- Ba2MgO3 [Immm]: r²SCAN calculated VBM–CBM gap 1.97 eV
- TaCrSi [Pnma], no spin: r²SCAN calculated VBM–CBM gap 0.00 eV
- Cs3Mo5S10F3 [C2]: r²SCAN+rVV10 calculated VBM–CBM gap 1.39 eV
- ZrOsP [Pnma]: GGA-PBE calculated VBM–CBM gap 0.00 eV; vs observed: ZrOsP (phase not stated): band gap = 0 eV (a metal, no gap)
- La2SnS5 [Pbam]: HSE calculated VBM–CBM gap 0.61 eV
- K3U4O12 [R-3m]: r²SCAN+U calculated VBM–CBM gap 1.47 eV
- Sc4Zr3O12 [R3]: r²SCAN calculated VBM–CBM gap 4.56 eV
- Ra2OSe [Pmmn]: HSE calculated VBM–CBM gap 2.91 eV
- Ba2SrTeO6 [R-3]: HSEsol calculated VBM–CBM gap 5.56 eV
- NaInS2 [R-3m], start: r²SCAN: GW (G0W0@r²SCAN) calculated VBM–CBM gap 3.28 eV; vs observed: band gap = 2.3 eV
- Na4Ca5Mn2Te9 [C2/m]: r²SCAN calculated VBM–CBM gap 2.15 eV
- TlSe-type TlInS2 [I4/mcm]: HSE06 with spin-orbit coupling calculated VBM–CBM gap 1.27 eV; vs observed: TlInS2 (layered, C2/c): band gap = 2.28 eV (fundamental absorption edge)
- VCl3 [P-1]: r²SCAN+U calculated VBM–CBM gap 1.51 eV; vs observed: VCl3 (R-3): band gap = 2.08 eV (film, 1 layer, 4.3 K, scanning tunnelling spectroscopy)
- K3InBr4 [Pm-3m]: HSE calculated VBM–CBM gap 2.51 eV
- LiCu3SeS [P21]: HSE calculated VBM–CBM gap 1.23 eV
- CsTlSe [F-43m]: HSE calculated VBM–CBM gap 1.90 eV